MVS gives substitutional Au on the Pt site in L12 CoPt3 (site fraction 1/24) (remark: doubtful) a net spin magnetic moment per cell of 30.06 μB.
r2SCAN+SOC predicts that the Ir2TaTi(110) surface (space group P4/mmm, tetragonal) (thickness t = 6.1 Å) has a WF of 4.6 eV.
hybrid DFT (HSE06) gives Al3Au8La3 (space group P-1, triclinic) a mean density of states in a window of roughly ±0.4 eV centred on EF of 0.420 states/eV per atom.
In experiments on bulk CaSb2Zn2 (P-3m1), the band gap is 0.26 eV (polycrystal, thermal gap from the Seebeck maximum). hybrid DFT (HSE06) gives the CaSb2Zn2(110) surface (space group Amm2, orthorhombic) (thickness t = 12.2 Å) (remark: doubtful: the cells may differ in a second way, such as a distortion that only some of them made, so their differences needn't come from the stated change) a calculated direct gap Eg,dir of 0.965 eV.
DFT (r2SCAN) gives Sn substituting for Mo in scheelite-type BaMoO4 (space group I41/a) (1 in 8) a unit-cell edge length a of 5.646 Å, a c of 12.72 Å, a doped-site bond distance d_avg, averaged over the 4 nearest neighbours of 1.957 Å and a ΔV/V (per-atom volumes) of 0.838 %.
DFT-PBEsol gives LaSb6Y5 (space group C2/m, monoclinic) a mean density of states in a window of roughly ±0.4 eV centred on EF of 0.174 states/eV per atom.
DFT (r2SCAN) predicts that substitutional Ag on the Al site in cubic double perovskite AlO6Sr2Ta (site fraction 1/4) has an energy of substitution of 10.3 eV.
rVV10 gives Pt3S2Se8Ta2 (space group C2/m, monoclinic) an average volume per atom of 22 A^3/atom.
DFT (r2SCAN) gives the O2TeU2(101) surface (space group I4/mmm, tetragonal) (thickness t = 11.1 Å) (remark: doubtful: it includes the strain energy of another functional's geometry) a surface energy of 0.9 J/m2.
DFT (r2SCAN) gives the Cu2Ga2MgSc(11-20) surface (space group P-3m1, trigonal) (thickness t = 10.6 Å) a mean density of states in a window of roughly ±0.2 eV centred on EF of 0.470 states/eV per atom.
optB88-vdW gives the neutral Si vacancy (site 6 of 7) in C2Si7Sn (space group Cm, monoclinic) (pure-element reservoirs, 30-atom supercell) (remark: doubtful: it includes the strain energy of another functional's geometry) an energy of formation of 2.4 eV.
vdW-DF3-opt2 gives a neutral Rh vacancy in Sc3Rh2Ag (space group P4/mmm) (24-atom cell) a mean density of states in a window of roughly ±0.4 eV centred on EF of 0.743 states/eV per atom.
rMS-RPBEl gives the (110) surface of Ag4SbSe4 (space group C2/m) (7.4 Å film) (remark: doubtful: it includes the strain energy of another functional's geometry) a surface energy of 0.1 J/m2.
SevenNet-l3i5 (machine-learned potential) predicts that AlPt5 (space group C2/m, monoclinic) has a Hill shear modulus of 50.50 GPa, a modulus of elasticity (Hill average) of 141.3 GPa, a polycrystalline Poisson's ratio ν (Hill average) of 0.399, an isotropic aggregate VP of 4.072 km s⁻¹, a polycrystalline shear wave velocity of 1.671 km s⁻¹ and a Debye temperature (elastic) of 226.6 K.
hybrid DFT (HSE06) gives the (11-20) surface of HfZrAsP (space group P-6m2) (5.5 Å film) a calculated electronic band gap of 0.0 eV.
optB88-vdW predicts that As2HfMn (space group P-3m1, trigonal) (remark: doubtful: it includes the strain energy of another functional's geometry) has an E_f of -0.5 eV/atom.
hybrid DFT (HSE06) predicts that a slab cut parallel to the (110) plane of MnRu2Ta3 (ca. 9 Å thick, outermost manganese exchanged for vanadium) has a net magnetic moment μ of 0.2 μ_B/atom.
DFT (r2SCAN) predicts that substitutional Si on the P site (site 5 of 6) in AsGa4P3 (space group Pm, monoclinic) (site fraction 1/12) has a unit-cell edge length a of 6.731 Å, a cell length b of 3.903 Å, a c of 12.96 Å, a doped-site bond distance d_avg, averaged over the 4 nearest neighbours of 2.384 Å and a ΔV/V (per-atom volumes) of 0.518 %.
DFT (r2SCAN) predicts that the Co2LaPSi(100) surface (space group I4mm, tetragonal) (thickness t = 5.9 Å) has a surface energy of 1.6 J/m2.
MACE-MPA-0 (machine-learned potential) predicts that Au4Hf3In2Zr (space group Amm2, orthorhombic) has an average volume per atom of 20 A^3/atom.
hybrid DFT (HSE06) gives substitutional Au on the Mg site in CuMgY (space group Pbcm, orthorhombic) (site fraction 1/8) a mean density of states in a window of roughly ±0.4 eV centred on EF of 0.528 states/eV per atom.
hybrid DFT (HSE06) gives Ni5Pd (space group P-3m1, trigonal) a mean density of states in a window of roughly ±0.2 eV centred on EF of 0.319 states/eV per atom, a spin polarization near the Fermi level of -27.45 % and a maximum local spin moment of 1.105 μB.
DFT (r2SCAN) predicts that substitutional vanadium on the Ti site (site 1 of 4) in Ge3Pt4SiTi4 (space group R3m, rhombohedral) (site fraction 1/12) has a net spin magnetic moment per cell of 1 μB and a maximum local spin moment of 1.341 μB.
PET-OMat-S (machine-learned potential) predicts that Be2N3Sb (space group Cmc21, orthorhombic) has a Hill shear modulus of 121.3 GPa, a modulus of elasticity (Hill average) of 291.2 GPa, a polycrystalline Poisson's ratio ν (Hill average) of 0.200, an isotropic aggregate VP of 7.964 km s⁻¹, a polycrystalline shear wave velocity of 4.876 km s⁻¹ and a Debye temperature (elastic) of 747.4 K.